Simulation summary

## SrCa3Te2S2 in Cmmm, -1.5% biaxial strain in the (001) plane
PET-MAD-S 1.6 (machine-learned potential) results
volume: 28 A^3/atom

## Zr2PtSi2 in Immm
AM05 results
volume: 17 A^3/atom

## HgCd4SeTe4 in R3m, biaxially strained by -0.75% in the (0001) plane
DFT (r2SCAN) results
volume: 34 A^3/atom

## Al3PAs2 in I-4m2, biaxially strained by -0.8% in the (110) plane
DFT (r2SCAN) results
volume: 22 A^3/atom

## Mg6ZnO7 in Immm
DFT (PBEsol) results
volume: 9 A^3/atom

## LaHBrI in R3m
SevenNet-l3i5+D3(BJ) (machine-learned potential) results
volume: 28 A^3/atom

## GaO in Immm
PET-OMat-S+D3(BJ) (machine-learned potential) results
volume: 14 A^3/atom

## ScAgSe2 in R3m, uniaxial strain ε = +1.5% along [0001]
DFT (r2SCAN) results
volume: 24 A^3/atom

## CaMgSe2 in R3m
vdW-DF-C09 results
volume: 23 A^3/atom

## Ta4Al in I4/m
optB88-vdW results
volume: 18 A^3/atom

## Sr2Zn3Al in Cm
DFT (LDA) results
volume: 22 A^3/atom

## SnPbTe2 in R-3m
DFT (PBEsol) results
volume: 32 A^3/atom

## Mg2NbPb in C2/m
DFT (r2SCAN) results
volume: 20 A^3/atom

## GaBAsSb in Pmm2
DFT (PBEsol) results
volume: 20 A^3/atom

## WAg3 in Pmmm
EAM (force field) results
volume: 17 A^3/atom

## Ga2BAs3 in I-4m2, biaxially strained by -1.5% in the (001) plane
PET-MAD-S 1.6+D3(BJ) (machine-learned potential) results
volume: 19 A^3/atom

## Ca3GeO5 in P-43m
MACE-MPA-0 (machine-learned potential) results
volume: 15 A^3/atom

## Be2SSe in P-4m2, uniaxial strain ε = -0.8% along [110]
DFT (r2SCAN) results
volume: 16 A^3/atom

## HfZrTi2S8 in P3m1
DFT (LDA) results
volume: 19 A^3/atom

## Hf3InN4 in Pm-3m
PET-OMAD-S (machine-learned potential) results
volume: 12 A^3/atom

## WMo5 in Cmmm
optB88-vdW results
volume: 16 A^3/atom

## Nb2O5 in Pmmn
MACE-MPA-0+D3(BJ) (machine-learned potential) results
volume: 14 A^3/atom
measured: Nb2O5 (C2/c): volume = 11.91 Å³/atom (diffraction)

## AgPb2Br5 in C2/c, external pressure of 1.5 GPa
DFT (PBEsol) results
volume: 27 A^3/atom
measured: AgPb2Br5 (C2/c) at ambient pressure: volume = 29.22 Å³/atom (diffraction)

## rock-salt CaO in Fm-3m, +2% biaxial strain in the (110) plane
DFT (PBEsol) results
volume: 14 A^3/atom
measured: unstrained CaO (Fm-3m): volume = 13.92 Å³/atom (300 K, diffraction)